Computed values

Within SevenNet-0 (machine-learned potential), Ta₂AsPO₁₀ [P4̄m2] is found to have a shear modulus (Hill average) of 60.49 GPa, a Young's modulus (Hill average) of 156.4 GPa, a highest zone-centre vibration of the computed cell of 1048 cm⁻¹, a Poisson's ratio (Hill average) of 0.293, a longitudinal speed of sound in a polycrystal of 5.953 km/s and a transverse speed of sound in a polycrystal of 3.221 km/s.
half-Heusler PtScSb was studied in HSE, where its calculated smallest direct gap equals 1.489 eV.
Within GGA-PBEsol, SnZrBa₂O₆ [Fm3̄m] (at 1.5 GPa) is found to have a lowest optical phonon at the zone centre (negative if imaginary) of 28.21 cm⁻¹, a mean electronic relative permittivity of 4.673, a long-wavelength refractive index (mean over directions) of 2.162 and a birefringence (extraordinary less ordinary index) of 0.000.
Within TPSS, In₃WTi₄ [P4/mmm] is found to have a density of states within about 0.2 eV of the Fermi level of 0.820 states/eV per atom.
Within PET-OMAD-S (machine-learned potential), Al₂Ag₂Se₃Te [C2] is found to have a shear modulus (Hill average) of 16.78 GPa, a Young's modulus (Hill average) of 45.68 GPa, a Poisson's ratio (Hill average) of 0.361, a longitudinal speed of sound in a polycrystal of 3.867 km/s, a transverse speed of sound in a polycrystal of 1.801 km/s and an elastic Debye temperature of 205.3 K.
Within rVV10, TiAgNaRb₂Se₄ [C222] is found to have a hole mass (harmonic mean over directions) of 0.873 m_e.
Within HSE, NiCu₂SiO₄ [P2/m] (remark: without LO-TO splitting) is found to have a top optical phonon of 804 cm⁻¹.
Measurements on MgTe (F-43m) find a band gap of 3.6 eV. B3 MgTe was studied in GGA-PBEsol, where its calculated band gap equals 2.3 eV.
GaRhRuTa [F4̄3m] was studied in LDA, where its density of states within about 0.2 eV of the Fermi level equals 0.933 states/eV per atom, its mean Fermi velocity equals 2.521 10⁵ m/s, its elastic constant C11 equals 208.7 GPa, its elastic constant C12 equals 290.3 GPa and its elastic constant C44 equals 99.71 GPa.
Within PET-OMAD-S (machine-learned potential), InAuTe₂ [P1] is found to have a volume of 30 Å³ per atom.
In₂Ag₃ [P3̄m1] was studied in MACE-MPA-0 (machine-learned potential), where its bulk modulus equals 57 GPa.
AgLuBaSe₃ [Cmcm] was studied in PET-OMAD-S (machine-learned potential), where its lowest optical phonon at the zone centre (negative if imaginary) equals 35.54 cm⁻¹.
ZnLuLi [P6̄2m] was studied in r²SCAN, where its volume equals 20 Å³ per atom.
SrOCl [C2/m] was studied in r2SCAN+D3(BJ) (remark: doubtful: it relaxed to a cell whose proportions differ from the given one's by over 8%), where its calculated band gap equals 3.2 eV.
Within rev-vdW-DF2, TeSbBr [P3m1] is found to have a volume of 33 Å³ per atom.
Al₂InB₂As₅ [R3m] was studied in PET-OMat-S (machine-learned potential) (remark: without LO-TO splitting), where its top optical phonon equals 613 cm⁻¹.
Within r²SCAN, TaAlPb₂O₆ [Fm3̄m] is found to have a lowest optical phonon at the zone centre (negative if imaginary) of 28.92 cm⁻¹.
Within HSE, GaKGeSeS₃ [P1] is found to have a calculated band gap of 3.5 eV.
Zn₂InNi₂Ca [P3̄m1] was studied in GGA-PBEsol (remark: without LO-TO splitting), where its top optical phonon equals 213 cm⁻¹.
Bi₃Co₄La₂As [Amm2] was studied in HSE (remark: doubtful: the cell isn't fully relaxed), where its volume equals 23 Å³ per atom.
Measurements on SnI2 (layered 2H-PbI2 type (1T) monolayer, P-3m1) find a band gap of 2.9 eV (monolayer, film, scanning tunnelling spectroscopy). Within HSE, SnI2 [P3m1] is found to have a calculated smallest direct gap of 2.328 eV.
Rb2CdF4 [I4/mmm] was studied in r2SCAN+D3(BJ)-ATM (remark: without LO-TO splitting), where its top optical phonon equals 440 cm⁻¹.
Within vdW-DF3-opt1, CaNiRuGe2 [I-4m2] is found to have a calculated band gap of 0.0 eV.
PdY [Cmcm] was studied in GGA-PBEsol, where its lowest optical phonon at the zone centre (negative if imaginary) equals 93.87 cm⁻¹.
Ge₄SSeTe₂ [R3m] (at 6 GPa) was studied in GGA-PBEsol (remark: without LO-TO splitting), where its top optical phonon equals 236 cm⁻¹.
Within Stillinger-Weber (force field), zinc-blende CdS (-0.75% [111] uniaxial strain) is found to have an energy relative to the unstrained cell of 0.487 meV/atom and a uniaxial stress, positive in tension of -0.838 GPa.
Within GGA-PBEsol, Ga₄SrO₇ [C2/c] is found to have a static permittivity of 11.
Within HISS+SOC, ordered Mg₀.₅Hg₀.₅Se [I4̄2d] is found to have a calculated band gap of 1.9 eV.
Au₈WTa [Cmmm] was studied in PET-OMAD-S (machine-learned potential), where its bulk modulus equals 183 GPa.
MnCoNiCd [F-43m] was studied in SCAN (remark: doubtful: it includes the strain energy of another functional's geometry), where its energy of formation equals 0.0 eV per atom.
NbBSe [R-3m] was studied in rVV10, where its density of states within about 0.2 eV of the Fermi level equals 0.247 states/eV per atom, its shear modulus (Hill average) equals 47.16 GPa, its Young's modulus (Hill average) equals 117.1 GPa, its elastic constant C11 equals 256.5 GPa, its elastic constant C12 equals 58.38 GPa and its elastic constant C13 equals 21.56 GPa.
Within HSE, AlIrTaLi [F4̄3m] (at 8 GPa) is found to have a calculated band gap of 1.0 eV.